Computed values

According to GGA-PBEsol, disodium metasilicate (Cmc2₁) (+2.4% biaxial strain in the (010) plane) has an a of 10.80 Å, a cell length b of 5.978 Å, a c-axis length of 4.935 Å, a crystal density of 2.545 g/cc, an avg. NN distance rNN of 1.856 Å and a shortest center-to-vertex distance in the Si coordination polyhedron of 1.615 Å. When Na2SiO3 (Cmc21) is measured, a = 10.43, b = 6.02, c = 4.81 Å (diffraction, on the paper's own axes). When unstrained Na2SiO3 (orthorhombic, Cmc21) is measured, the density is 2.61 g/cm³ (293 K).
At the LDA level, Al2 C4 Ta3 Ti3 (P3m1) shows a N(E) within ~0.4 eV of EF of 0.320 states/eV per atom.
According to MACE-MPA-0 (machine-learned potential), In1 La1 O1 Te1 (R3m) has a min. optical phonon freq. at Γ (imag. as negative) of 48.88 cm⁻¹.
At the PET-OMat-S (machine-learned potential) level, Al1 As1 Ga1 Sb1 (P3m1) (+0.8% biaxial strain in the (0001) plane) shows an energy relative to the unstrained structure of 1.304 meV atom⁻¹ and a direction-averaged in-plane stress σip (positive for tension) of 0.971 GPa.
According to GGA-PBE, Ca2ZrSnO6 (Amm2) has an atomic volume of 14.9 Å³/atom.
According to GGA-PBEsol, Co9 Nb1 Ta1 Ti1 (P4mm) (+1.5% biaxial strain in the (110) plane) has an a of 3.579 Å, a c-axis length of 10.84 Å, a crystal density of 10.19 g/cc, an avg. NN distance rNN of 2.500 Å, a shortest center-to-vertex distance in the Nb coordination polyhedron of 2.500 Å and a distance from Nb to its farthest first-shell neighbor of 2.564 Å.
According to LDA, Se4 Sn1 Zr1 (P2/m) has a min. optical phonon freq. at Γ (imag. as negative) of 37.52 cm⁻¹.
According to GGA-PBEsol, Hf1 Nb1 O6 Pb2 (P4/mmm) has a formation enthalpy of -2.28 eV per atom.